Calculated properties

Task: estimate the r²SCAN result for MgZn5STe2Se3 (space group Pm, #6).
Answer: cell volume per atom 24.6 A^3/atom

Q: What does HSE give for La4Ru4AlGa (space group C2, #5)?
A: The cell volume per atom is 22.0 A^3/atom.

Task: estimate the r²SCAN result for CaMgAu2 (space group P4/mmm, #123).
Answer: cell volume per atom 20.4 A^3/atom

Task: estimate the r²SCAN result for CuSnF6 (space group P-1).
Answer: cell volume per atom 13.0 A^3/atom
When it is measured, the volume is 13.44 Å³/atom (diffraction).

Q: What does MEAM (force field) give for CoNi7 (space group Fm-3m, #225)?
A: The cell volume per atom is 11.0 A^3/atom.

Task: estimate the GGA-PBEsol result for HfTiCu2Si4 (space group P4mm, #99).
Answer: cell volume per atom 14.1 A^3/atom

Q: What does PET-OMAD-S (machine-learned potential) give for ZrRhCuIn (space group F-43m, #216)?
A: The cell volume per atom is 16.4 A^3/atom.

Q: What does BEEF-vdW give for InGaAsP (space group P1, #1)?
A: The cell volume per atom is 26.6 A^3/atom.

Task: estimate the HSE result for Ni2AgAl3 (space group P4/mmm).
Answer: cell volume per atom 13.3 A^3/atom

Q: What does MACE-MPA-0 (machine-learned potential) give for Mn2Rh3Sb (space group P-3m1, #164)?
A: The cell volume per atom is 15.2 A^3/atom.

Task: estimate the PET-MAD-S 1.6+D3(BJ) (machine-learned potential) result for Cs2Tl3I4Br (space group C2/m).
Answer: cell volume per atom 46.2 A^3/atom

Task: estimate the GGA-PBEsol result for Zr8Ir5RhCo2 (space group Cm, #8).
Answer: cell volume per atom 17.4 A^3/atom

Q: What does GGA-PBEsol give for Rb2NaRhCl6 (space group P-3m1, #164)?
A: The cell volume per atom is 27.7 A^3/atom.

Task: estimate the PET-MAD-S 1.6 (machine-learned potential) result for VMo2 (space group Cmcm, #63).
Answer: cell volume per atom 14.9 A^3/atom

Q: What does MACE-MPA-0 (machine-learned potential) give for MgAu2Sn (space group Fm-3m, #225)?
A: The cell volume per atom is 20.0 A^3/atom.

Task: estimate the r²SCAN result for BaSrAg4Sn2S4Se4 (space group P2, #3).
Answer: cell volume per atom 26.2 A^3/atom

Q: What does PET-MAD-S 1.6 (machine-learned potential) give for CuInSTe (space group Cc, #9)?
A: The cell volume per atom is 25.3 A^3/atom.

Q: What does r2SCAN+rVV10 give for NiPt3O8 (space group P-3m1)?
A: The cell volume per atom is 11.0 A^3/atom.

Task: estimate the AM05 result for NbVIr6 (space group P-6m2).
Answer: cell volume per atom 14.1 A^3/atom

Q: What does r2SCAN+D3(BJ)-ATM give for YSeO3F (space group P2_1/m, #11)?
A: The cell volume per atom is 16.6 A^3/atom.

Q: What does GGA-PBEsol give for perovskite rubidium copper trifluoride (space group I4/mcm, #140)?
A: The cell volume per atom is 13.8 A^3/atom.

Task: estimate the LAK result for Pt2SeS (space group P4/mmm, #123).
Answer: cell volume per atom 17.8 A^3/atom

Task: estimate the GGA-PBEsol result for CuHg2BSeS3 (space group P1, #1).
Answer: cell volume per atom 19.6 A^3/atom

Task: estimate the GGA-PBEsol result for Zr2FeSi2 (space group P4/mbm, #127).
Answer: cell volume per atom 15.6 A^3/atom

Task: estimate the rev-vdW-DF2 result for W2ZrMoS8 (space group Pmm2).
Answer: cell volume per atom 18.9 A^3/atom

Q: What does GGA-PBEsol give for Ca2ZrSnN4 (space group P2/m, #10)?
A: The cell volume per atom is 13.1 A^3/atom.

Q: What does r2SCAN-L give for CaPd2Au4 (space group I4/mmm)?
A: The cell volume per atom is 19.0 A^3/atom.

Task: estimate the BEEF-vdW result for BeZnS2 (space group Cm, #8).
Answer: cell volume per atom 17.5 A^3/atom

Q: What does LAK give for Mg6Te5Se (space group C2/m, #12)?
A: The cell volume per atom is 26.0 A^3/atom.

Q: What does rVV10 give for NbPtS2Se2 (space group Pm, #6)?
A: The cell volume per atom is 21.3 A^3/atom.

Task: estimate the r²SCAN result for CdHg2Te3 (space group Cmc2_1, #36).
Answer: cell volume per atom 35.5 A^3/atom

Task: estimate the PET-OMAD-S (machine-learned potential) result for BaCa2Mg (space group P4/mmm, #123).
Answer: cell volume per atom 39.6 A^3/atom